Cu7V (No. 225); DFT-r2SCAN; volume: 12.0 Å³/atom
ReMo2S4Se2 (No. 8), P = 2 GPa; rev-vdW-DF2; volume: 17.9 Å³/atom
Kr (P63/mmc); rev-vdW-DF2 (remark: doubtful: two programs disagree under rev-vdW-DF2); volume: 45.5 Å³/atom
Ge2H2Cl4 (No. 14); DFT (LDA); volume: 20.0 Å³/atom
NiAs-type SnAu; optB88-vdW; volume: 24.7 Å³/atom; vs lab value: volume 22.35 Å³/atom (diffraction)
RuMo3CN (No. 44), under uniaxial strain of -0.5% in the [100] direction; MACE-MPA-0 (machine-learned potential); volume: 12.0 Å³/atom
LaAsS (No. 62); PET-MAD-S 1.6 (machine-learned potential); volume: 24.2 Å³/atom
UBi2O6 (P-3m1); DFT-PBEsol; volume: 13.7 Å³/atom
PAuF6 (No. 225); DFT-PBEsol; volume: 17.6 Å³/atom
ordered Ge6.5Si0.5C (No. 8); r2SCAN+D3(BJ)-ATM; volume: 19.4 Å³/atom
Si (No. 136); AM05; volume: 22.9 Å³/atom; vs lab value: Si (Fd-3m): volume 20.02 Å³/atom (diffraction)
Ga9Mn3Y (No. 12), under uniaxial strain of +3% in the [001] direction; DFT-PBEsol; volume: 15.2 Å³/atom